DFT results

HgFe in P4/mmm, No. 123 | PBEsol (remark: not the ground state) | volume per atom: 16 Å3/atom
C16H8N2 in P-1, No. 2, at 1 GPa | LDA | hole conductivity effective mass (directional harmonic mean): 2.672 m₀
Y3LuC3 in Cc, No. 9 | r²SCAN+SOC (remark: doubtful: it includes the strain energy of another functional's geometry) | heat of formation: -0.5 eV per atom
ordered Ta3Ga0.5Al0.5 in P-6m2, No. 187 | LAK | electronic DOS in a window of about ±0.2 eV centered on the Fermi energy: 1.121 states/eV per atom
ordered W0.75Mo0.25O3 in I4mm, No. 107, at 9 GPa | r2SCAN (remark: doubtful) | hole conductivity effective mass (directional harmonic mean): 1.581 m₀
C6H2Br2N2O in P212121, No. 19, at 1 GPa | r²SCAN+D3(BJ) | calculated lowest direct band-gap energy E_dir: 2.044 eV
NdAgSeTe in R-3m, No. 166 | r²SCAN0 | net spin moment: 0.8 μB/atom
Ca4Hf3RuO12 in P4/mmm | HSE06 | calculated band gap: 0.0 eV
cesium lead bromide in P4/mbm, No. 127, under uniaxial strain of -1% in the [001] direction | HSE06 | volume per atom: 41 Å3/atom [measured: unstrained CsPbBr3 (Pnma): volume 39.83 Å³/atom (diffraction)]
ordered AgCNTe0.75S0.25 in Pm, No. 6, (001) in-plane biaxial strain of +4.5% | PBEsol | optical constant n at 589 nm: 2.550 | optical constant n at 193 nm: 1.633 | k (193 nm): 1.022
VZrCN in P4mm, No. 99, cell parameters taken from TiZrCN | optB88-vdW | calculated band gap: 0.0 eV
Hf5Ta in P-62m, No. 189 | HSE06 (remark: doubtful: it includes the strain energy of another functional's geometry) | heat of formation: 0.1 eV per atom
ordered Cd0.25Hg0.75Te in R3m, No. 160 | r2SCAN | bulk modulus: 40 GPa
ordered AlP0.75Sb0.25 in P-4m2, No. 115 | BEEF-vdW | volume per atom: 23 Å3/atom
ordered W0.5Mo0.5S1.25Te0.75 in P3m1, No. 156, under uniaxial strain of -1.6% in the [11-20] direction | r²SCAN+D3(BJ) | volume per atom: 20 Å3/atom
C12H12S4 in P21/c, at 4 GPa | r²SCAN+D3(BJ) | volume per atom: 9 Å3/atom [measured: C12H12S4 (P21/c) at ambient pressure: volume 10.66 Å³/atom (296 K, diffraction)]
Cd2As3I in C2/c | r2SCAN | unit cell dimension a: 8.525 Å | unit-cell edge length b: 9.679 Å | cell parameter along the c axis: 8.052 Å | calculated density: 5.861 g cm⁻³ | mean nearest-neighbour (NN) spacing: 2.608 Å | conventional unit cell angle β: 100.5 ° [measured: a = 8.436, b = 9.594, c = 7.952 Å (diffraction structure refinement, on the paper's own axes)]
BaCr2O5 in Pmmn, +4.5% uniaxial strain along [001], other dimensions held | HISS | calculated band gap: 3.9 eV
Co3CuNi4 in Cm, No. 8, (001) in-plane biaxial strain of +1.5% | r2SCAN | electronic DOS in a window of about ±0.2 eV centered on the Fermi energy: 0.922 states/eV per atom | spin polarization ratio near the Fermi energy: -69.53 % | maximum spin magnetic moment on a single atom: 2.020 μB | energy relative to the unstrained structure: 6.450 meV atom⁻¹ | mean biaxial stress (tension positive): 6.097 GPa
Rh2AuGe in Fm-3m, No. 225 | HSE06 | electronic DOS in a window of about ±0.2 eV centered on the Fermi energy: 0.245 states/eV per atom | average band velocity magnitude at EF: 7.110 10⁵ m/s
Ru3CoNiAl5 in P4mm, No. 99, at 12 GPa | PET-OMat-S (machine-learned potential) | volume per atom: 12 Å3/atom
Co2NiCu in P21/m, No. 11 | r2SCAN | volume per atom: 11 Å3/atom
Cu2CdGeTe4 in I-42m, +2% uniaxial strain along [001] | HSE06 | calculated band gap: 0.6 eV
IrPt4Al5 in P4/mmm, No. 123 | PET-OMat-S (machine-learned potential) (remark: without LO-TO splitting) | highest-frequency Γ mode without LO–TO splitting: 366 cm⁻¹
chalcopyrite zinc tin arsenide, (001) in-plane biaxial strain of +0.75% | PET-OMat-S (machine-learned potential) | energy relative to the unstrained structure: 0.664 meV atom⁻¹ | mean biaxial stress (tension positive): 0.529 GPa
In3AlP2As2 in Cmm2 | PBEsol | calculated band gap: 0.6 eV
CrPt4 in P-1, No. 2 | PBEsol | unit cell dimension a: 3.859 Å | unit-cell edge length b: 4.738 Å | cell parameter along the c axis: 4.742 Å | calculated density: 19.10 g cm⁻³ | mean nearest-neighbour (NN) spacing: 2.708 Å | shortest Pt–neighbor distance in the first coordination shell: 2.704 Å
MgVN2 in R-3m, No. 166, FM ordering | HISS | maximum spin magnetic moment on a single atom: 0.900 μB
Ag2MgI4 in Cmmm, No. 65 | vdW-DF2 (remark: without LO-TO splitting) | highest-frequency Γ mode without LO–TO splitting: 221 cm⁻¹
Ca4Zr3O10 in I4/mmm, No. 139, at 6 GPa | r2SCAN | volume per atom: 14 Å3/atom
ilmenite-type calcium stannate, (0001) in-plane biaxial strain of -4.5% | PBEsol | calculated lowest direct band-gap energy E_dir: 3.719 eV
Pd3Se2 in Cmcm, No. 63 | PBEsol | volume per atom: 17 Å3/atom